Crystal & Space group & Case & Theory & Calculated band gap [eV] & lab value \\
\hline
Li$_2$Nb$_4$O$_{11}$ & C2/m & - & PBE0 & 4.98 & - \\
MgGeSSe & R3m & - & GW (G0W0 from PBE) & 1.38 & - \\
Mg$_2$Ag$_3$In$_3$ & P$\bar{6}$m2 & ε$_{biax}$ = -2.4% in the (0001) plane & DFT (LDA) & 0.00 & - \\
AlBN2 & Pmc21 & +3% uniaxial strain along [100], other dimensions held & GW (G0W0 from PBE) & 5.78 & - \\
LaIn$_2$BO$_6$ & R32 & - & PW91 & 0.62 & - \\
BaFe$_2$PbO$_6$ & P4/mmm & ε$_{biax}$ = -2.4% in the (001) plane & DFT-PBE & 0.00 & - \\
InGa3P4 & R3m & -1.5% biaxial strain in the (0001) plane & hybrid DFT (HSE06) & 1.87 & - \\
ordered Mg$_{0.5}$Zn$_{0.5}$O & R$\bar{3}$m & ε$_{biax}$ = -4.5% in the (0001) plane & HSE06@PBE & 4.75 & Mg0.5Zn0.5O (alloy, P63mc): band gap = 4.5 eV (film) \\
GaVCGe & R3m & - & DFT-PBEsol & 0.00 & - \\
GeSe & - & sheet, on the lattice of GeTe & HSEsol & 1.24 & - \\
GeSi7 & P-43m & - & DFT-PBE & 0.42 & - \\
AlAsS$_2$Se$_2$ & P$\bar{4}$ & ε_[110] = -2%, uniaxial & HSE06@PBE & 1.97 & - \\
ordered ZrGe$_{0.5}$Si$_{0.5}$O$_4$ & Cmm2 & - & DFT-PBEsol & 2.54 & - \\
ordered AlP$_{0.5}$As$_{0.5}$ & R3m & - & WC & 1.30 & - \\
w-BN & P63mc & +3% uniaxial strain along [0001] & DFT (LDA) & 4.90 & unstrained BN (h-BN, P63/mmc): band gap = 5.9 eV (approximate) \\
ordered Zr$_{0.5}$Ti$_{0.5}$O$_2$ & I$\bar{4}$m2 & ε$_{biax}$ = +1.6% in the (001) plane & PBE+D2 & 2.10 & unstrained Zr0.5Ti0.5O2 (alloy, Pbcn): band gap = 3.65 eV (diffuse reflectance at room temperature) \\